Calculated properties

With r2SCAN, we obtain for Ni₂Cu₃ (P-3m1, No. 164) a volume per atom of 12 Å³ per atom.

Calculations on TlAlO2 (Ima2) with r²SCANh yield a computed minimum direct band gap of 3.830 eV.

Calculations on Na₂SiMoN₄ (I-4, No. 82) (biaxial ε∥ = +4.5%, (001) plane) with r2SCAN yield a strain energy of 18.55 meV per atom and a mean in-plane stress σ∥ (positive = tensile) of 4.732 GPa.

Calculations on Co₂PtNi₂Al₅ (I4mm, No. 107) with MACE-MPA-0 (machine-learned potential) yield a ΔEf of -0.7 eV per atom.

With N12-SX, we obtain for Ca2WSeO8 (P2/c) (+2.25% uniaxial strain along [100], other dimensions held) a computed minimum direct band gap of 5.949 eV.

Calculations on Ga₄SSe₃Te₂ (R3m, No. 160) with r²SCAN+D3(BJ) yield a volume per atom of 23 Å³ per atom.

With PET-OMAD-S (machine-learned potential), we obtain for Pt₅Al₃ (Pbam, No. 55) a VRH shear modulus G of 71.00 GPa, an E_VRH of 191.2 GPa, a νH of 0.346, a longitudinal wave speed cL in a polycrystal of 4.445 km/s, a shear sound speed (polycrystalline) of 2.156 km/s and a ΘD (elastic) of 296.8 K.

With SevenNet-l3i5 (machine-learned potential), we obtain for TaNi₅ (F-43m, No. 216) a VRH shear modulus G of 59.49 GPa, an E_VRH of 162.4 GPa, an elastic tensor component C11 of 269.1 GPa, an elastic tensor component C12 of 166.0 GPa, an elastic tensor component C44 of 65.43 GPa and a νH of 0.365.

With PBEsol, we obtain for Li₂AgF₃ (P-3m1, No. 164) (3 GPa) a volume per atom of 10 Å³ per atom.

With PET-OMAD-S (machine-learned potential), we obtain for BaAl₄ (I4/mmm, No. 139) a volume per atom of 23 Å³ per atom.

Calculations on HgB4O7 (Cmcm) with SevenNet-0 (machine-learned potential) yield a ΔEf of -2.0 eV per atom.

Calculations on In2Al5As4P3 (R3m) with PBEsol yield a hole effective mass (harmonic mean over directions) of 0.255 m₀.

Calculations on ordered In₀.₅Al₀.₅Ni (P4/mmm, No. 123) with SevenNet-l3i5 (machine-learned potential) yield a volume per atom of 14 Å³ per atom.

Calculations on CH₃N₃O₂S (P-1, No. 2) (1.5 GPa) with r²SCAN+D3(BJ) yield a longest O bond length in the first coordination shell of 1.438 Å and a volumetric strain of -8.232 %.

Calculations on Ti2MoSi2 (P4/mbm) (on the lattice of V2MoSi2) with M11-L yield a D(E) averaged from about 0.2 eV below to about 0.2 eV above EF of 0.391 states/eV per atom.

With MACE-MPA-0 (machine-learned potential), we obtain for In₂GaSbAs₄ (I-42m, No. 121) a ΔEf of -0.1 eV per atom.

Calculations on ordered LaAs₀.₈Sb₀.₂ (R-3m, No. 166) with r2SCAN yield a D(E) averaged from about 0.2 eV below to about 0.2 eV above EF of 0.079 states/eV per atom.

With HSE06, we obtain for MnAg₅ (Cmmm, No. 65) a D(E) averaged from about 0.2 eV below to about 0.2 eV above EF of 0.273 states/eV per atom, a spin polarization near EF of -13.48 % and a maximum atom-resolved spin moment of 4.673 μ_B.

Calculations on Au2SiSTe2 (I4mm) with PBEsol yield a crystallographic density Dx of 8.778 g/cm3, an average nearest-neighbour interatomic distance of 2.551 Å, a unit-cell parameter a of 3.832 Å, a cell parameter along the c axis of 18.27 Å and an average distance from the Au site to its first coordination shell of 2.773 Å.

With r2SCAN, we obtain for TaNi4Al5 (P4/mmm) (+1% biaxial strain in the (001) plane) a D(E) averaged from about 0.2 eV below to about 0.2 eV above EF of 0.385 states/eV per atom, a strain energy of 1.405 meV per atom and a mean in-plane stress σ∥ (positive = tensile) of 2.206 GPa.

With r2SCAN, we obtain for Ba₂Ca₂LiZn (Amm2, No. 38) a volume per atom of 41 Å³ per atom.

Calculations on B11 TiAu (P4/nmm) (+3% biaxial strain in the (110) plane) with r²SCAN+rVV10 yield a R(589 nm) of 58.19 %, a n at 589 nm of 3.143, a k (589 nm) of 3.592, a n at 193 nm of 1.535 and a k (193 nm) of 2.277.

Calculations on AlPd3 (Pm-3m) with MACE-MPA-0 (machine-learned potential) yield a ΔEf of -0.6 eV per atom.

With PBEsol+D3(BJ), we obtain for Mg₃Cu₄Ga (I4/mmm, No. 139) a D(E) averaged from about 0.2 eV below to about 0.2 eV above EF of 0.223 states/eV per atom.

With r2SCAN, we obtain for V₂Mn₃CoSn₂ (R3m, No. 160) a volume per atom of 13 Å³ per atom.

With OFR2, we obtain for Cu5Fe (Cmmm) a D(E) averaged from about 0.2 eV below to about 0.2 eV above EF of 0.568 states/eV per atom, a spin polarization near EF of -50.47 % and a maximum atom-resolved spin moment of 2.789 μ_B.

Calculations on In₂AlAs₃ (I4/mmm, No. 139) with r2SCAN yield a volume per atom of 21 Å³ per atom.

With MN15-L, we obtain for Cs₂KCoF₆ (Fm-3m, No. 225) a magnetic moment of 0.0 Bohr magnetons per atom.

With SevenNet-l3i5 (machine-learned potential), we obtain for Lu2O (P-3m1) (remark: without LO-TO splitting) a highest Γ-point phonon frequency of 365 cm⁻¹.

In the lab, unstrained TaS2 (Fmm2) shows a volume of 35.06 Å³/atom (diffraction). Calculations on TaS2 (R-3m) (+1.2% uniaxial strain along [11-20]) with r²SCAN+D3(BJ) yield a volume per atom of 20 Å³ per atom.

With PET-OMAD-S (machine-learned potential), we obtain for Ag₆AlSn₃ (Cm, No. 8) (remark: without LO-TO splitting) a highest Γ-point phonon frequency of 239 cm⁻¹.

Calculations on CoPd₂Ni₄ (R3m, No. 160) with PBEsol yield a D(E) averaged from about 0.2 eV below to about 0.2 eV above EF of 1.473 states/eV per atom, a spin polarization near EF of -73.93 % and a maximum atom-resolved spin moment of 1.794 μ_B.